{"compound": "epsilon-titanium hydride", "system": "at 6 GPa", "method": "GGA-PBEsol", "remark": "without LO-TO splitting", "highest zone-center phonon frequency [cm⁻¹]": 1426}
{"compound": "MgLi2O2", "space_group": "No. 164", "method": "PBE+D4", "remark": "without LO-TO splitting", "highest zone-center phonon frequency [cm⁻¹]": 609}
{"compound": "4H-silver", "space_group": "No. 194", "system": "started as P63/mmc", "method": "GGA-PBEsol", "remark": "without LO-TO splitting", "highest zone-center phonon frequency [cm⁻¹]": 180}
{"compound": "A-type lanthanum oxide", "method": "GGA-PBEsol", "remark": "without LO-TO splitting", "highest zone-center phonon frequency [cm⁻¹]": 439, "lab value": "highest zone-centre phonon 408 cm⁻¹ (single crystal, Raman spectroscopy)"}
{"compound": "TiMoN2", "space_group": "No. 44", "method": "GGA-PBEsol", "remark": "without LO-TO splitting", "highest zone-center phonon frequency [cm⁻¹]": 632}
{"compound": "Ta2PtAl5", "space_group": "No. 123", "method": "GGA-PBEsol", "remark": "without LO-TO splitting", "highest zone-center phonon frequency [cm⁻¹]": 335}
{"compound": "CaZn2P2", "space_group": "No. 164", "method": "GGA-PBEsol", "remark": "without LO-TO splitting", "highest zone-center phonon frequency [cm⁻¹]": 298}
{"compound": "KF (potassium fluoride)", "space_group": "No. 225", "system": "-1% biaxial strain in the (001) plane", "method": "GGA-PBEsol", "remark": "without LO-TO splitting", "highest zone-center phonon frequency [cm⁻¹]": 199, "lab value": "unstrained KF (Fm-3m): highest zone-centre phonon 185.8 cm⁻¹"}